Simulation summary

Ba2LaRuO6 (P-1) / N12 (remark: not the ground state; doubtful: differences from other cells or methods may come from unequal k-meshes, smearings or other settings) / largest local magnetic moment (spin contribution) 1.920 μB [expt.: ordered moment = 1.96 μB (powder, for Ru, neutron diffraction)]